compound	symmetry	case	theory	volume [Å³/atom]	measured
monoclinic aluminium sulphide	#12	-	DFT-LDA	17.2	-
triclinic LuBr2Cl	#1	-	r2SCAN+rVV10	31.3	-
layered lithium cobaltate	#166	-	PET-OMat-S (machine-learned potential)	8.1	volume 8.06 Å³/atom (diffraction)
tetragonal Hf2Ge	#140	-2% isotropic strain within the (001) plane	PET-OMat-S (machine-learned potential)	18.9	-
PbO	Imm2	+0.8% biaxial strain in the (001) plane	MACE-MPA-0 (machine-learned potential)	22.7	unstrained PbO (P4/nmm): volume 19.68 Å³/atom (77 K, diffraction)
orthorhombic ordered Cd0.5Hg0.25Zn0.25Te0.75S0.25	#25	-	Stillinger-Weber (force field)	29.9	-
Pb2SnS3	Imm2	-	DFT-LDA	24.1	-
tetragonal ordered Mg0.5Cd0.5SnBi2	#82	-	SevenNet-l3i5 (machine-learned potential)	39.8	-
Mg2CdZnO4	P-42m	-	r2SCAN meta-GGA	12.8	-
hexagonal LaGeAl	#187	-	PET-OMat-S (machine-learned potential)	23.7	LaGeAl (I41md): volume 23.23 Å³/atom (diffraction)
rhombohedral Pb3MgSe2Te2	#160	-	GGA-PBEsol	28.9	-
Sr2Nb2O7	C2/m	-	DFT-LDA	17.0	Sr2Nb2O7 (Cmc21): volume 13.58 Å³/atom (diffraction)
hexagonal ordered Al0.5Ga0.5	#187	-	WC	17.2	-
hexagonal Cs2AgAuTe2	#187	-	HSE06 hybrid DFT	37.4	-
monoclinic ordered AgInTe0.5Se1.5	#5	-	PET-OMAD-S+D3(BJ) (machine-learned potential)	27.6	-
Co3GeAl2	P4/mmm	-	GGA-PBEsol	11.4	-